Simulation summary

| Compound | Symmetry | Case | expt. | Theory | Remark | Result |
|---|---|---|---|---|---|---|
| InGaP2 | R-3m | - | - | PBEsol | - | lowest zone-centre optic mode frequency (negative when imaginary) 113.1 cm-1 |
| cubic ordered Y2Mg0.5Zn0.5S4 | F-43m, #216 | - | - | HSE06@PBE | - | theoretical band gap 2.20 eV |
| Hg4Zn4S3Te5 | P3m1 | - | - | PBEsol | - | ΔHf -0.28 eV/atom |
| tetragonal Sr2PVO6 | I4/mmm, #139 | - | - | r²SCAN | - | maximum spin magnetic moment on a single atom 1.810 μB |
| monoclinic Ru3OsAs8 | C2/m, #12 | - | - | PBEsol | - | ρ 9.104 g/cm³; average distance from each atom to its closest neighbor 2.435 Å; cell parameter a 10.85 Å; length of lattice vector b 5.953 Å; unit-cell edge length c 6.172 Å; lattice angle β of the conventional cell 90.04 ° |
| tetragonal ordered Hf0.25Zr0.75N | P4/mmm, #123 | +1.2% biaxial strain in the (001) plane | - | PET-MAD-S 1.6 (machine-learned potential) | - | ΔE vs. the undeformed cell 5.546 meV/atom; mean in-plane stress (negative in compression) 5.970 GPa |
| GeSi7 | Amm2 | at 3 GPa | - | PBEsol | - | distance from Si to its farthest first-shell neighbor 2.365 Å; volume strain εV -3.042 % |
| La3FeAl2O9 | P4/mmm | - | - | PBE | - | cell parameter a 3.820 Å; unit-cell edge length c 11.54 Å; ρ 6.614 g/cm³; average distance from each atom to its closest neighbor 2.066 Å |
| alpha-caesium tin iodide | Pm-3m, #221 | -0.8% uniaxial strain along [001] | - | r²SCAN+SOC | doubtful: the gap is so narrow that the bands may be crossed or inverted | theoretical minimum direct band gap 0.089 eV |
| InPbI3 | Cmcm | - | - | HSE06 | - | theoretical band gap 2.31 eV |
| monoclinic ScMgSe2I | P2/m, #10 | - | - | PBEsol | without LO-TO splitting | highest phonon wavenumber at q = 0 (without LO–TO splitting) 288 cm-1 |
| tetragonal ZrSiC2 | P4/mmm, #123 | - | - | PW91 | - | density of states within about 0.2 eV of the Fermi energy 0.220 states/eV per atom; avg. Fermi velocity vF 6.802 10⁵ m/s |
| rhombohedral Mg2GeHfO6 | R3, #146 | - | - | PBEsol | - | atomic volume 10.6 Å^3/atom |
| Pb2ZrNbO6 | P4/mmm | +2.4% shear strain between [110] and [001] | - | PET-OMat-S (machine-learned potential) | doubtful: the cells may differ in a second way, such as a distortion that only some of them made, so their differences needn't come from the stated change | ΔE vs. the undeformed cell 0.840 meV/atom; shear stress 1.411 GPa |
| cubic aluminium nitride | F-43m, #216 | - | AlN (F-43m): smallest direct gap 5.93 eV (film, spectroscopic ellipsometry) | r²SCAN | - | theoretical minimum direct band gap 4.896 eV |
| Na3GdAu2In6 | P63/mmc | - | - | PBE+U | - | atomic volume 26.2 Å^3/atom |
| Co3Ni4Ag | P2/m | - | - | revTPSS | doubtful: it includes the strain energy of another functional's geometry | ΔHf 0.20 eV/atom |
| orthorhombic AlB3N4 | Amm2, #38 | at 1.5 GPa | - | rVV10 | - | distance from N to its farthest first-shell neighbor 1.667 Å; volume strain εV -3.713 % |
| orthorhombic TaTiSiGe | Pmmm, #47 | -1% uniaxial strain along [100] | - | AM05 | - | density of states within about 0.2 eV of the Fermi energy 0.478 states/eV per atom |
| CdY2S4 thiospinel | - | - | - | optB88-vdW | - | ΔHf -1.95 eV/atom |
| hexagonal ordered Ge0.75Si0.25 | P-6m2, #187 | +2% uniaxial strain along [0001], other dimensions held | - | GFN1-xTB (tight binding) | doubtful: the gap is so narrow that the bands may be crossed or inverted | theoretical minimum direct band gap 0.182 eV |
| monoclinic Pb6SSe2Te3 | C2, #5 | +0.8% biaxial strain in the (100) plane | - | PBE | - | hole effective mass (harmonic mean over directions) 0.158 mₑ; ΔE vs. the undeformed cell 0.532 meV/atom; mean in-plane stress (negative in compression) 0.340 GPa |
| orthorhombic TiTaSi2 | Pmc21, #26 | - | - | PET-OMat-S (machine-learned potential) | - | ΔHf -0.62 eV/atom |
| Hg5Se2Te3 | I-4m2 | - | - | PBEsol | - | ΔHf -0.15 eV/atom |